Computed values

Task: estimate the PBE+U result for a 2D sheet of MnOF in Pnma (layer count 1).
Answer: largest spin moment on one atom 3.842 μB

Task: estimate the PBEsol result for magnesiochromite (MgCr2O4) (remark: not the ground state).
Answer: largest spin moment on one atom 2.835 μB
As measured, it has an ordered moment of 2.2 μB (spinel, for Cr).

Task: estimate the HSE03 result for a neutral boron interstitial in GaBSb2 in P-4m2 (supercell size: 64 atoms).
Answer: largest spin moment on one atom 0.133 μB

Task: estimate the PBEsol result for a neutral vacancy on the germanium sublattice in GeSi3 in R3m (in-plane biaxial strain of +1.5%, (0001) orientation (pseudocubic {111}), 28-atom simulation cell).
Answer: largest spin moment on one atom 0.000 μB

Q: What does PBEsol give for MnTiO3 in R3c?
A: The largest spin moment on one atom is 4.155 μB.
As measured, it has an ordered moment of 3.9 μB (for Mn, 2 K, neutron diffraction).

Q: What does rSCAN give for a neutral vacancy on the phosphorus sublattice (next to 3 Al and 1 Ga) in Al7GaP4As4 in Pmm2 (supercell size: 32 atoms)?
A: The largest spin moment on one atom is 0.145 μB.

Q: What does HSE06 give for a neutral vacancy on the bismuth sublattice (site 2 of 3) in Bi3SbSTe5 in P1 (supercell size: 30 atoms)?
A: The largest spin moment on one atom is 0.207 μB.

Q: What does PBEsol give for cobalt blue (CoAl2O4)?
A: The largest spin moment on one atom is 2.305 μB.
As measured, it has an ordered moment of 2.4 μB (spinel, powder, for Co, 1.6 K, zero-field 59Co NMR with measured hyperfine coupling).

Q: What does LDA give for a cobalt dopant on a boron site in BAl3N4 in P-43m (site fraction 1/4)?
A: The largest spin moment on one atom is 2.483 μB.

Task: estimate the PBEsol result for NaCrSe2 in R-3m.
Answer: largest spin moment on one atom 2.847 μB
When it is measured, the ordered moment is 2.36 μB (for Cr, powder neutron diffraction).

Task: estimate the PBE+D3(BJ) result for a 2D sheet of NiBr2 in R-3m (layer count 1).
Answer: largest spin moment on one atom 1.371 μB

Task: estimate the SCAN result for MnBi2Te4 in R-3m.
Answer: largest spin moment on one atom 4.333 μB
Experiment gives it an ordered moment of 4.04 μB (for Mn, 10 K, neutron powder diffraction).